Simulation summary

r2SCAN+rVV10 gives monoclinic Na3GeTeSe2 (No. 14) a ΔEf of -0.93 eV per atom. r2SCAN+rVV10 gives tetragonal magnesium orthostannate (Mg2SnO4) (No. 91) a self-trapping energy EST of a hole of 0.72 eV and a hole polaron level above the VBM of 1.98 eV. DFT-r2SCAN gives rhombohedral calcium monouranate (CaUO4) (No. 166) a calculated smallest direct gap of 2.76 eV. optB88-vdW gives monoclinic Er9Zr2Co2Ni6Bi11 (No. 5) (remark: 4f moments left out) a net magnetization of 0.00 μB per atom. DFT-r2SCAN gives the (113) surface of Ni5Ta11O32 (Cmmm) (remark: perhaps lowered by a distortion) a surface energy σ of 1.44 J/m2. DFT-r2SCAN gives trigonal CsRb2Bi2ScO6 (No. 164) a calculated band gap of 2.95 eV. DFT-HSE06 gives orthorhombic MgGaAlO4 (No. 74) a calculated smallest direct gap of 5.81 eV. DFT-r2SCAN predicts that hexagonal ScRu3Be2Al6 (No. 191) has a D_calc of 5.25 g/cm3, an E_compound − E_competing phases of 125 meV atom⁻¹, a cohesive energy per atom of 4.88 eV per atom and a density of states at the Fermi level of 0.24 per eV per atom. DFT-r2SCAN predicts that rhombohedral K2Na6Mg7ZnH24 (No. 148) has a compression modulus of 41 GPa. DFT-r2SCAN gives a neutral N vacancy defect (Vac(N)) in orthorhombic CeAl2N3 (No. 36) a change in total cell magnetization due to one vacancy of 0.08 μB. DFT-r2SCAN predicts that Ti7MoN8 (P-43m) has a compression modulus of 300 GPa. DFT-HSE06 gives orthorhombic GaB2N3 (No. 36) an atomic volume of 7.3 Å³/atom. DFT-r2SCAN gives trigonal Hf19C11P5S4 (No. 156) an atomic volume of 15.1 Å³/atom. DFT-r2SCAN gives Na2BiNbO6 (R3) a D_calc of 5.41 g/cm3, an E_compound − E_competing phases of 45 meV atom⁻¹ and a cohesive energy per atom of 4.76 eV per atom. DFT-r2SCAN gives a neutral O vacancy defect (Vac(O)) in 2H-silver aluminium oxide a change in total cell magnetization due to one vacancy of 0.00 μB. DFT-r2SCAN gives β-plumbous oxide (No. 57) a r2SCAN-calculated ε_inf of 5.69. DFT-r2SCAN predicts that the (10-12) face of hexagonal Ti3W2Si3O (No. 193) has a surface energy σ of 2.31 J/m2. DFT-r2SCAN predicts that the (001) face of monoclinic LaZr3N5 (No. 10) has a surface energy σ of 0.80 J/m2. r2SCAN+rVV10 predicts that tetragonal Cd2GeSiAs4 (No. 82) has a calculated band gap of 0.65 eV. DFT-r2SCAN gives orthorhombic TaW2 (No. 63) a compression modulus of 280 GPa. DFT-HSE06 predicts that tetragonal KSr2Ti3ON5 (No. 129) has a calculated band gap of 1.76 eV. derived from HSE06, and from the study of doping limits (r2SCAN, against HSE06's band edges) gives Zn4PSeSCl (Pc) a Fermi energy range ΔEF between the two doping limits of 0.50 eV. DFT-r2SCAN predicts that trigonal BaAl2C2 (No. 164) has a ΔEf of -0.08 eV per atom. the RPA on formation and cohesion (on r2SCAN's orbitals) predicts that tetragonal LaRuGe (No. 129) has a RPA energy of formation ΔEf of -0.66 eV per atom. DFT-r2SCAN predicts that HfZrBr8 (P2) has a net magnetization of 0.00 μB per atom. r2SCAN+rVV10 predicts that the (10-10) face of hexagonal KZn4Ga (No. 187) has a surface energy σ of 0.67 J/m2. r2SCAN+rVV10 predicts that monoclinic ZnNiP2S6 (No. 9) has a largest site-resolved magnetic moment of 1.42 μB, a net magnetization of 0.00 T and an energy of the lowest non-ferromagnetic order relative to the ferromagnetic state of -2 meV per magnetic atom. DFT-r2SCAN gives CoAl3O6 (Ia-3) a net magnetization of 0.00 μB per atom. DFT-HSE06 predicts that orthorhombic Ba4Ni3O10 (No. 64) has a calculated smallest direct gap of 1.94 eV. an estimate of Ce³⁺'s light (PBEsol ΔSCF and a learned potential's force constants) predicts that monoclinic LiBaMgSiN3 (No. 12) has a predicted Stokes shift ΔS of the Ce³⁺ activator of 0.20 eV and an estimated FWHM of each of the two Ce³⁺ emission bands at 300 K of 179 meV. r2SCAN+rVV10 gives Na2ScHf2As3S2 (I4/mmm) a net magnetization of 0.00 μB per atom. DFT-r2SCAN predicts that SrBe4O5 (Cmm2) has a net magnetization of 0.00 μB per atom.